Computed values

BaTiGe3O9 in P-6c2, (10-12) surface plane by r²SCAN → surface energy γ 1.09 J m⁻²
V5CAs3 in P63/mcm, (0001) surface plane by the study of adsorption in BEEF-vdW (on RPBE's structures) → Bayesian error estimate for the CO adsorption energy (BEEF-vdW) 0.15 eV
BiCl3 in Pnma, no spin by r²SCAN → computed smallest direct gap 3.94 eV
YN in F-43m by r²SCAN → cell volume per atom 18.3 Å³ per atom [measured: YN (Fm-3m): volume = 14.65 Å³/atom (diffraction)]